Simulation summary

Formula  Symmetry  System  Theory  Remark  Result  lab value
tetragonal In2Al2PAs3  P-4m2, tetragonal  S_{P}, 1 in 4  r2SCAN  -  lattice constant a 4.139 Å; lattice parameter c 11.71 Å; ⟨d⟩ from the doped site to its 4 NNs 2.625 Å; ΔV/V (per-atom volumes) 0.703 %  -
monoclinic Sn2GeSi  P2_1/m, monoclinic  (010) face, 8.6 Å film, hydrogen-capped  r2SCAN  -  γ (relative to bulk and molecular H2) 0.358 J/m2  -
monoclinic TaTe2  Cm, monoclinic  -  rev-vdW-DF2  -  calculated E_g 0.00 eV  TaTe2 (C2/m): band gap = 0 eV (metallic, no gap)
Cs2KI3  -  (11-20)-oriented film, about 10 Å thick ({110} on the underlying cubic axes), with Tl for the outermost Cs  SG4  -  electron affinity 2.26 eV  -
orthorhombic HgZnS2  Pmc2_1, orthorhombic  (010) face, 20.7 Å film  Stillinger-Weber (force field)  -  surface energy per unit area 0.61 J/m2  -
monoclinic TiGe3O8  P2/m, monoclinic  neutral V_{O} (site 4 of 4), 48-atom cell  HSE06  -  calculated largest eigenvalue gap in the neighborhood of the Fermi level 2.354 eV; calculated HOMO-LUMO energy gap ΔE_HL 2.354 eV  -
Al2PAs  P-6m2  (11-20) surface, 7.3 Å film  LDA  doubtful  electron work function 5.67 eV  -
monoclinic Cd3Zn2S4Te  C2, monoclinic  Au_{Cd} (site 1 of 3), 1 in 9  r2SCAN  -  lattice constant a 5.736 Å; unit cell dimension b 29.69 Å; lattice parameter c 3.985 Å; ⟨d⟩ from the doped site to its 4 NNs 2.605 Å; ΔV/V (per-atom volumes) -1.085 %  -
hexagonal Nb2CoAl3  P6_3/mmc, hexagonal  (10-10) face, 4.4 Å film  PBEsol+SOC  doubtful: it includes the strain energy of another functional's geometry  surface energy per unit area 2.20 J/m2  -
MgGa2HfO6  R3  Li substituting for Mg, 1 in 4  HSE06  -  calculated largest eigenvalue gap in the neighborhood of the Fermi level 4.891 eV; calculated HOMO-LUMO energy gap ΔE_HL 0.000 eV; total magnetic moment per cell 1 μB; maximum site-projected spin moment 0.164 μB  -
cubic MnN  Fm-3m, cubic  Se_{N}, 1 in 16  MACE-MPA-0 (machine-learned potential)  not the ground state  substitution energy 2.85 eV  -
tetragonal Zr5GaSn2  I4/mcm, tetragonal  (101) face, 12.2 Å film  r2SCAN  -  surface energy per unit area 1.66 J/m2  -
tetragonal CoPtPdNi  I-4m2, tetragonal  neutral C_{i}, 32-atom cell  v2-sregTM  -  density of electronic states g(E) within roughly 0.4 eV on either side of the Fermi level 1.056 states/eV per atom; spin polarisation near the Fermi level -49.81 %; maximum site-projected spin moment 1.981 μB  -
monoclinic YSc3Al4N8  Cm, monoclinic  neutral V_{Sc} (site 2 of 3), 64-atom cell  HSE06  -  calculated largest eigenvalue gap in the neighborhood of the Fermi level 2.096 eV; calculated HOMO-LUMO energy gap ΔE_HL 0.000 eV  -
cubic ThNiPb  F-43m, cubic  (110) face, 7.0 Å film  TM  doubtful: it includes the strain energy of another functional's geometry  surface energy per unit area 1.56 J/m2  -
orthorhombic NbW2Mo4  Fmmm, orthorhombic  (110) face, 6.4 Å film  r2SCAN+SOC  -  electron work function 4.09 eV  -
tetragonal CoIn2  I4/mcm, tetragonal  -  PBEsol  -  elastic tensor component C33 75.81 GPa; elastic tensor component C44 44.11 GPa; polycrystalline Poisson's ratio ν (Hill average) 0.158; longitudinal sound speed in the polycrystalline material 3.631 km/s; polycrystalline transverse sound velocity 2.314 km/s; elastic Debye temperature θ_D 287.6 K  -
tetragonal La2AuGa7  P-4m2, tetragonal  -  r2SCAN  -  density of electronic states g(E) within roughly 0.4 eV on either side of the Fermi level 0.272 states/eV per atom  -
tetragonal Ta2Sn  I4/mmm, tetragonal  (001) face, 9.0 Å film  r2SCAN  -  surface energy per unit area 3.57 J/m2  -
monoclinic NbTe4  C2/c, monoclinic  Sn_{Nb}, 1 in 6  PBEsol  -  calculated HOMO-LUMO energy gap ΔE_HL 0.000 eV  -
cubic Cs2LiCoC6N6  Fm-3m, cubic  neutral N_{C}, 32-atom cell  PBEsol  doubtful  calculated largest eigenvalue gap in the neighborhood of the Fermi level 1.023 eV  -
orthorhombic Co3Ni5  Cmmm, orthorhombic  -  PET-OMat-S (machine-learned potential)  -  heat of formation 0.00 eV/atom  -
Y2Ge  P31m  As substituting for Ge (site 2 of 2), 1 in 9  PBEsol  -  substitution energy -0.83 eV  -
monoclinic Bi2TeSeS  C2/m, monoclinic  -  PET-MAD-S 1.6+D3(BJ) (machine-learned potential)  -  incompressibility 28 GPa  -